DFT results

We ran r2SCAN0 on Zn2GeO4 in R-3 and found that its theoretical band gap is 5.25 eV. Experimentally, it has a band gap of 4.68 eV.

When ReCl3 in R-3m, No. 166 is calculated with HSE06+D3, the theoretical least direct gap is 1.56 eV.

When NaCl-type NaH is calculated with HSE06+D3, the volume is 12.6 Å³ per atom. As measured, it has a volume of 14.53 Å³/atom (diffraction).

We ran optB86b-vdW on CuSO4·5H2O in P-1 and found that its spin moment of Cu is 0.69 μB.

We ran RPBE on Laves phase CsBi2 and found that its formation energy is -0.24 eV per atom.

We ran rev-vdW-DF2 on NiSO4 in Cmcm, No. 63 and found that its theoretical least direct gap is 1.17 eV.

When KNb3O8 in Cmcm is calculated with vdW-DF2 (remark: without LO-TO splitting), the highest zone-center phonon frequency is 930 cm⁻¹.

We ran r2SCAN+U+rVV10 on MoOCl2 in C2/m, No. 12 and found that its spin moment of Mo is 1.09 μB.

We ran LAK on δ-AlO(OH) in Pmn21, No. 31 and found that its bulk modulus is 156 GPa. Measurements on it find a bulk modulus of 152 GPa (powder, static compression).

When L21 Pd2MnSn is calculated with LAK, the net magnetic moment is 1.10 μB per atom. In the lab, Pd2MnSn (Fm-3m) shows a saturation moment per atom of 1.06 μB (L2_1).

When chalcopyrite AgAlS2 (based on the r2SCAN crystal structure) is calculated with r2SCAN0, the theoretical least direct gap is 4.19 eV. In experiments on it, the band gap is 3.13 eV (chalcopyrite).

We ran revPBE+D3 on PrNi5 in P6/mmm, No. 191 and found that its longitudinal speed of sound is 5.37 km/s, its transverse speed of sound is 2.91 km/s and its Debye temperature is 404 K. As measured, it has a Debye temperature of 230 K (hexagonal).

When Tl3AsSe3 in R3m, No. 160 (cell and ions relaxed in r2SCAN+rVV10) is calculated with CAM-B3LYP, the theoretical least direct gap is 3.43 eV. Experimentally, it has a band gap of 1.3 eV.

When defect chalcopyrite CdIn2Te4 is calculated with rev-vdW-DF2, the volume is 35.6 Å³ per atom. Measurements on CdIn2Te4 (I-4) find a volume of 34.10 Å³/atom (diffraction).

We ran vdW-DF-cx on GaBr3 in P21/c, No. 14 and found that its lattice constant a is 8.894 Å, its lattice constant b is 5.601 Å, its lattice constant c is 10.984 Å and its cell angle β is 107.69 degrees.

When CsCl-type LuIr is calculated with r2SCAN+D3, the volume is 18.3 Å³ per atom. In the lab, it shows a volume of 18.46 Å³/atom (diffraction).